- ordered K₀.₅Rb₀.₅CdIrCl₆ (C2), [100] axis strained uniaxially by +2%: PBEsol (remark: doubtful) orientationally averaged effective hole mass (harmonic average) 2.880 m_e
- KNbSe₃ (Pm-3m): LDA near-Fermi-level density of states (DOS, window half-width ≈ 0.2 eV) 0.478 states/eV per atom
- AmCl₂ (P2₁/c): HSE06 maximum local spin moment 6.903 Bohr magnetons
- α-lithium antimonide, biaxially strained by +2.4% in the (0001) plane: PBEsol+SOC calculated lowest direct bandgap 1.582 eV [observed: Li3Sb (Fm-3m): smallest direct gap = 3.1 eV (film, optical)]
- Mn₃Se₄ (P6₃/m): PET-OMat-S (machine-learned potential) (remark: without LO-TO splitting) ω_max(Γ) 212 cm-1
- ordered Be₂MgSe₀.₅Te₂.₅ (Cm): PET-MAD-S 1.6 (machine-learned potential) mean atomic volume 25.0 Å3/atom
- Al₃RhCo₄Ir₄ (P2/m): r2SCAN near-Fermi-level density of states (DOS, window half-width ≈ 0.4 eV) 0.615 states/eV per atom, spin polarization near the Fermi level -31.86 %, maximum local spin moment 2.215 Bohr magnetons
- 1T-tantalum ditelluride (P-3m1): vdW-DF3-opt2 mean atomic volume 27.0 Å3/atom [observed: TaTe2 (C2/m): volume = 26.32 Å³/atom (diffraction)]
- Be₅Fe (F-43m), [001] axis strained uniaxially by -3%: PBEsol strain energy E_s 5.808 meV atom⁻¹, uniaxial stress (+ tensile, − compressive) -7.477 GPa
- TiMoTaC₃ (C2): r2SCAN mean atomic volume 10.6 Å3/atom
- Co3Cu7 (C2/m): WC (remark: doubtful: it includes the strain energy of another functional's geometry) ΔE_f 0.17 eV atom⁻¹
- ordered SnS₀.₄Se₀.₂Te₀.₄ (R-3m): TM mean atomic volume 27.0 Å3/atom
- AuZn₂Ga (P4/mmm): PBEsol ΔE_f -0.12 eV atom⁻¹
- Cr₅Co (Cmmm): r2SCAN (remark: doubtful) magnetic moment 0.52 μB per atom
- Ag6GeSO8 (I41/amd): r2SCAN mean atomic volume 13.9 Å3/atom [observed: volume = 14.42 Å³/atom (diffraction)]
- Al₂CuAgO₄ (P-6m2): WC calculated VBM–CBM gap 1.13 eV
- GeH3Cl (Cmc21), at 4 GPa: r2SCAN+D3(BJ) (remark: doubtful) orientationally averaged effective hole mass (harmonic average) 0.967 m_e
- PuGe3 (Pm-3m): HSE06 (remark: not the ground state) near-Fermi-level density of states (DOS, window half-width ≈ 0.2 eV) 0.611 states/eV per atom, spin polarization near the Fermi level 22.18 %, maximum local spin moment 4.792 Bohr magnetons
- CoGeSi (P6₃/mmc): MACE-MPA-0 (machine-learned potential) (remark: without LO-TO splitting) ω_max(Γ) 329 cm-1
- LiHg₂GaTe₄ (I-4): MACE-MPA-0 (machine-learned potential) ΔE_f -0.41 eV atom⁻¹
- AuS2Br (C2221): r2SCAN+D3(BJ) ΔE_f -0.21 eV atom⁻¹
- La₂Pt₂Pd₄B (I4/mmm), biaxially strained by +2% in the (001) plane: TPSS near-Fermi-level density of states (DOS, window half-width ≈ 0.2 eV) 0.497 states/eV per atom
- RuPt (P4/mmm): MACE-MPA-0 (machine-learned potential) lowest optical-branch frequency at the BZ center (negative for an imaginary mode) 143.0 cm-1
- ordered Si₀.₅Sn₀.₅ (P6₃mc): GFN1-xTB (tight binding) elastic stiffness c44 18.81 GPa, Poisson's ratio ν_H in the Hill approximation 0.356, H_V (empirical estimate) 3.054 GPa, speed of sound (longitudinal, polycrystalline) 4.523 km s⁻¹, transverse elastic wave velocity in the polycrystal 2.136 km s⁻¹, θ_D^el 237.1 K
- TlRbSn2O3 (R-3m): LDA orientationally averaged effective hole mass (harmonic average) 0.273 m_e
- TaPtSi (Pnma), biaxially strained by +0.75% in the (001) plane: r2SCAN near-Fermi-level density of states (DOS, window half-width ≈ 0.4 eV) 0.477 states/eV per atom, strain energy E_s 1.839 meV atom⁻¹, average of the two in-plane principal stresses (tension taken as positive) 2.613 GPa
- SrMnCl₄ (P2/m), at the lattice parameters of CaMnCl₄: M11 magnetic moment 0.83 μB per atom
- BaV₄O₉ (Pmmn): r2SCAN mean atomic volume 12.0 Å3/atom [observed: BaV4O9 (P2/c): volume = 11.73 Å³/atom (250 K, diffraction)]
- Sc₄CSeS₂ (Cmmm): PBEsol mean atomic volume 16.5 Å3/atom
- magnesium orthogermanate (C2/m): PBEsol mean atomic volume 9.9 Å3/atom [observed: Mg2GeO4 (Fd-3m): volume = 10.01 Å³/atom (diffraction)]
- C32H34N2O2Se2 (P-1): r2SCAN+D3(BJ) calculated VBM–CBM gap 0.66 eV
- La₂Au₃Al₄Ge (P-4m2), [100] axis strained uniaxially by -2%: r2SCAN-L near-Fermi-level density of states (DOS, window half-width ≈ 0.2 eV) 0.383 states/eV per atom